DFT results

compound; symmetry; system; functional; result; measured
Be₂NF; R3̄m, #166; -; HSE06; calculated least direct gap 7.07 eV; -
In₅P₃S₃; Pmm2, #25; -; HSE06; calculated least direct gap 1.73 eV; -
Cs₂CdCoO₄; I4̄, #82; -; r2SCAN; calculated least direct gap 1.27 eV; -
MgAl₂Se₄; P3̄m1, #164; -; HSEsol; calculated least direct gap 0.43 eV; -
Ca₂PdN₂; Immm, #71; -; HSEsol; "calculated least direct gap 2.07 eV; density 5.37 g/cm³; energy above competing phases 178 meV/atom"; -
ScNp₂O₆; Immm, #71; -; HSE06; calculated least direct gap 1.69 eV; -
KLu(CO3)2; C2/c; -; HSE06; calculated least direct gap 6.49 eV; -
cotunnite-type magnesium hydride; -; -; HSE06; calculated least direct gap 4.34 eV; -
BaTeBr₆; R3̄, #148; -; HSE06; calculated least direct gap 2.50 eV; -
cesium dicyanamide (CsC₂N₃); P1, #1; -; r2SCAN+rVV10; calculated least direct gap 3.16 eV; -
Rb₃In₂CrO₆; R3̄m, #166; -; r2SCAN; calculated least direct gap 2.04 eV; -
alpha-strontium manganite; P6₃/mmc, #194; -; r2SCAN+U+rVV10; calculated least direct gap 2.35 eV; SrMnO3 (4H hexagonal perovskite, P63/mmc): band gap 2.5 eV (film, UV-Vis transmission)
Mo₂BrF₅; Cm, #8; -; r2SCAN+rVV10; calculated least direct gap 2.22 eV; -
ZIS (ZnIn₂S₄); R3m, #160; -; HSE06; calculated least direct gap 1.08 eV; ZnIn2S4 (hexagonal, P63mc): band gap 2.5 eV (powder, 300 K, UV-Vis diffuse reflectance)
ReO3-type CaHfF₆; -; -; HSE06; calculated least direct gap 9.53 eV; -
Cs₂Tl₄SbF₉; P1, #1; -; HSE06; calculated least direct gap 3.97 eV; -
MnV₅O₆; C2/m, #12; -; PBE+U; calculated least direct gap 1.61 eV; -
KI; P-6m2; -; HSE06; calculated least direct gap 4.70 eV; KI (B1 (NaCl-type), Fm-3m): band gap 6.2 eV
Sr3CrSbO7; I4mm; -; r2SCAN+U; calculated least direct gap 1.10 eV; -
MgTiO₂; Cm, #8; NM calculation; r2SCANh; "calculated least direct gap 1.02 eV; density 4.56 g/cm³"; -
NaCrS2; Fd-3m; -; PBE; calculated least direct gap 1.22 eV; -
K2PtS2; Immm; -; HSEsol; "calculated least direct gap 3.07 eV; density 4.77 g/cm³"; -
KAgHgI4; I-4; -; HSE06; calculated least direct gap 2.71 eV; -
Ba₂CuO₂Br₂; P2₁/m, #11; -; r2SCAN+rVV10; calculated least direct gap 2.05 eV; -